Simulation summary

rock-salt SeZn, ε_biax = +3% in the (001) plane, all other strains zero | r²SCAN (remark: without LO-TO splitting) | highest optical phonon frequency at Γ: 63 1/cm; vs expt.: unstrained SeZn (zinc blende, F-43m): highest zone-centre phonon = 205 cm⁻¹ (powder, 300 K, Raman scattering)